HSE06 hybrid DFT run on Cu2CdSiS2Se2 (space group C2), +1.5% shear strain between [100] and [010] finished: mean distance to the nearest neighbour = 2.277 Å, shortest distance from Se to its first shell of neighbours = 2.286 Å, longest distance from Se to its first shell of neighbours = 2.655 Å
r2SCAN meta-GGA run on AuAg (space group R-3m) finished: bulk modulus = 130 GPa
GLLB-SC run on fcc argon finished: computed band gap = 15.29 eV; vs experimental value: band gap 14.2 eV (exciton series limit in absorption and reflection)
v2-sregTM run on Mn6Co7 (space group R-3m), at 4 GPa (remark: doubtful) finished: density of states within about 0.4 eV of the Fermi level = 1.281 states/eV per atom, spin polarisation near the Fermi level = -7.41 %, largest spin moment on one atom = 3.256 μB
PBEsol+DMFT run on barium cobalt tantalate (space group P-3m1, #164) finished: largest lasting moment of a d shell in the paramagnet = 2.862 μB, largest instantaneous moment of a d shell = 2.892 μB
SevenNet-l3i5 (machine-learned potential) run on Ba1 F6 Re1 (space group R-3, #148) finished: volume = 23.8 Å³/atom
DFT-LDA run on Ca4Mn3Zn (space group Pmm2), at 3 GPa finished: net moment = 1.32 μB/atom
r2SCAN meta-GGA run on As2 Hg1 P2 Zn1 (space group C2, #5), C2-type order, 50% pairs of dissimilar atoms (remark: doubtful: it includes the strain energy of another functional's geometry) finished: energy relative to the C2 order with 67% unlike pairs = 4.754 meV/atom
DFT (PBEsol) run on Be1 Ge2 Hg1 N4 (space group C222, #21) finished: density of states within about 0.2 eV of the Fermi level = 0.158 states/eV per atom
HSE06+D3 run on C₃₀H₁₂O₄ (space group P-1, #2), at 4 GPa finished: lattice constant a = 8.538 Å, lattice constant b = 9.061 Å, lattice constant c = 11.30 Å, density = 1.909 g/cm³, mean distance to the nearest neighbour = 1.208 Å, shortest distance from H to its first shell of neighbours = 1.073 Å; vs experimental value: C30H12O4 (P-1): a = 9.009, b = 9.437, c = 12.056 Å (single crystal, 298 K, synchrotron single-crystal X-ray diffraction, on the paper's own axes)
PBEsol+SOC run on bismuth (space group I4/mmm, #139) finished: density of states within about 0.2 eV of the Fermi level = 0.645 states/eV per atom, mean Fermi velocity = 12.43 10⁵ m/s
HSE06 hybrid DFT run on In2 Mg1 S1 Se1 Te2 (space group P1, #1), P1-type order, 50% pairs of dissimilar atoms finished: volume = 31.8 Å³/atom